Computed values

| Formula | Symmetry | Case | experimental value | Theory | Remark | Result |
|---|---|---|---|---|---|---|
| Tm7Co4InGe12 | #83 | - | - | DFT (PBE) | - | formation enthalpy -0.7 eV per atom |
| CeAuSn | P63mc | - | volume = 24.89 Å³/atom (diffraction) | DFT (PBEsol) | - | atomic volume 24 Å³ per atom |
| Y2InN3 | P-3m1 | - | - | HSE06@PBE | - | computed lowest direct bandgap 1.933 eV |
| ordered W0.5Mo0.5S3 | #38 | +3% (001) biaxial strain | - | rVV10 | - | longest W bond length in the first coordination shell 2.432 Å; εzz (z normal to the (001) plane) -6.992 % |
| PtNi3GeSi3 | #6 | - | - | DFT (PBEsol) | - | DOS near EF (about ±0.2 eV) 0.303 states/eV per atom |
| ordered Sc0.5In0.5N | #166 | +1.6% (0001) biaxial strain | - | DFT (r2SCAN) | without LO-TO splitting | ω_max(Γ) 581 cm^-1 |
| CsCl-type CsI | #221 | -1.2% (110) biaxial strain | - | PET-OMAD-S (machine-learned potential) | - | total energy per atom referenced to zero strain 1.072 meV atom⁻¹; average in-plane stress (tensile positive) -0.319 GPa |
| Co2NiPt | #139 | - | - | DFT (PBEsol) | - | atomic volume 12 Å³ per atom |
| Al6NP2As3 | #156 | - | - | SCAN | - | computed energy gap 0.5 eV |
| Si2CO2 | I-4m2 | - | - | PBE+D3(BJ) | - | static dielectric constant κ 7 |
| Li6BiSbO8 | #3 | - | - | MACE-MPA-0 (machine-learned potential) | - | formation enthalpy -1.8 eV per atom |
| dolomite (CaMgC2O6) | - | - | - | DFT (r2SCAN) | - | CBM effective mass 1.84 m_e |
| Pb2GeSn | Pmm2 | - | - | PET-MAD-S 1.6 (machine-learned potential) | - | lowest optical phonon frequency at Γ (imaginary shown as negative) 21.66 cm^-1 |
| K4CuAgP2 | #12 | +1.5% (100) biaxial strain | - | DFT (r2SCAN) | - | computed lowest direct bandgap 1.486 eV |
| AgIn | #166 | - | - | LDA+SOC | - | DOS near EF (about ±0.2 eV) 0.371 states/eV per atom |
| δ2-MoN | - | - | MoN (P63mc): volume = 10.01 Å³/atom (diffraction) | DFT (LDA) | - | atomic volume 10 Å³ per atom |